Experimentally, Ti (P63/mmc) at ambient pressure has a volume of 17.66 Å³/atom (diffraction).
Task: estimate the GFN1-xTB (tight binding) result for Ti (P6/mmm) (at 4 GPa).
Answer: atomic volume 17.8 Å³/atom

As measured, Li (phase not stated) has an electron–phonon coupling constant of 0.45 (point-contact (transport-like) lambda, free-electron model, point-contact spectroscopy).
Q: What does r²SCAN give for body-centered cubic Li (started as bcc)?
A: The electron-phonon mass enhancement parameter λ is 0.431 and the electron MFP at 300 K is 12.92 nm.

Experiment gives In (I4/mmm) at ambient pressure a plasma energy of 10.9 eV (unrestricted Drude plus two-Lorentz fit).
Q: What does PBEsol give for In (I4/mmm) (at 0.5 GPa)?
A: The density of states within about 0.2 eV of the Fermi energy is 0.443 states/eV per atom, the Fermi velocity averaged over the Fermi surface is 15.24 10⁵ m/s, the polarization-averaged intraband plasma energy is 10.83 eV, the ωp (basal plane) is 11.01 eV, the c-axis Drude plasma frequency is 10.45 eV and the directionally averaged resistivity–mean free path product is 6.882 10⁻¹⁶ Ω m².

Experimentally, unstrained GaAs (sphalerite, F-43m) has a band gap of 1.42 eV (298 K).
Q: What does PBEsol give for zinc-blende GaAs (F-43m) (+2.25% shear strain between [110] and [001])?
A: The calculated Eg (direct) is 0.289 eV.